Formula & Space group & Theory & Mean atomic volume [Å^3/atom] & experiment \\
\hline
Nb2O5 & No. 59 & r2SCAN+rVV10 & 13.9 & Nb2O5 (C2/c): volume = 11.91 Å³/atom (diffraction) \\